Formula; Space group; Case; measured; Theory; Remark; Result
Al1 As1 B2 P2; P3m1; -; -; DFT (PBE); -; θ_D from elastic constants 668.1 K
ZrO2; Pca21; +1.5% uniaxial strain along [001]; unstrained ZrO2 (monoclinic, P21/c): smallest direct gap 5.3 eV (electron energy loss spectroscopy); PBE0@PBE; -; calculated minimum vertical band gap 6.694 eV
Na3Bi; Fm-3m; -; -; DFT (PBE); -; V/N 28.5 A^3/atom
ordered MoS0.5Se1.5; -; 2D form; -; DFT (PBE); doubtful; electron affinity χ 4.17 eV
Al2 Pt1 Ti1; Fm-3m; lattice parameters set to TiNiAl2 values; -; r2SCAN meta-GGA; -; θ_D from elastic constants 447.2 K
C1 Ge1 Sn2; P-4m2; -; -; PBE+D3(BJ)+SOC; -; "mean density of states in a window of roughly ±0.2 eV centred on E_F 0.167 states/eV per atom; average Fermi velocity 3.631 10⁵ m/s"
Al2 Ga1 In1 N12 Sc8; P-1; under biaxial strain of -4.5% in the (001) plane, other dimensions fixed; -; HSE06 hybrid DFT; -; calculated band gap E_g 1.65 eV
Co5 Ir1; C2/m; +1% [100] uniaxial strain; -; SevenNet-0 (machine-learned potential); -; V/N 11.5 A^3/atom